Computed values

rhombohedral diindium trioxide by HSE06@PBE → theoretical band gap 2.64 eV; vs lab value: optical gap 3.7 eV (corundum (α))
La$_{2}$Zn$_{6}$SnGe$_{2}$ (Amm2) by LDA → theoretical band gap 0.00 eV
spinel magnesium scandium selenide by SCAN → theoretical band gap 1.53 eV; vs lab value: band gap 2.3 eV (powder, optical absorption)
Pb$_{5}$Se$_{4}$Te (C2/m), (110) surface, film thickness 8.2 Å by HSE06 → theoretical band gap 1.44 eV
YScInN$_{3}$, (010) slab, ~7 Å thick, indexed on the ordered crystal's axes by HSEsol → theoretical band gap 2.24 eV
WMoSe4 (Pmma), sheet, 2 layers by HSEsol → theoretical band gap 1.65 eV; vs lab value: Mo0.5W0.5Se2 (monolayer, P63/mmc): optical gap 1.57 eV (monolayer, 300 K, photoluminescence)
Zn$_{3}$SiO$_{5}$ (P4/nmm) by HSE06 → theoretical band gap 3.39 eV
KI (Pm-3m), (110) surface, 15.4 Å film by HSEsol → theoretical band gap 3.93 eV; vs lab value: bulk KI (B1 (NaCl-type), Fm-3m): band gap 6.2 eV
AlGaSb$_{2}$ (P$\bar{4}$m2) by r²SCAN → theoretical band gap 0.72 eV
GeSiO$_{4}$ (P$\bar{4}$2$_{1}$m), (100) surface, film thickness 6.5 Å by PBEsol+D3 → theoretical band gap 3.04 eV
Sc3AlIn2N6 (C2/m) by vdW-DF-cx → theoretical band gap 1.30 eV
cadmium metasilicate (CdSiO$_{3}$) (C2/m) by HSE06@PBE → theoretical band gap 2.23 eV; vs lab value: CdSiO3 (P21/c): band gap 5.1 eV (powder, 10 K, synchrotron UV-VUV luminescence excitation edge)
lead monoselenide (PbSe) (Cmcm), 2D sheet, layer count 1 by HSE06@PBE → theoretical band gap 1.70 eV; vs lab value: bulk PbSe (Fm-3m): band gap 0.28 eV (direct)
NbWS$_{2}$Se$_{2}$, 2D sheet by GGA-PBE → theoretical band gap 0.00 eV
Sn$_{2}$S$_{2}$SeTe, 2D sheet by GGA-PBEsol → theoretical band gap 0.00 eV
α-gallium sesquioxide, (0001) surface, film thickness 9.0 Å by HSE06@PBE → theoretical band gap 4.62 eV; vs lab value: bulk Ga2O3 (α, corundum, R-3c): band gap 5.1 eV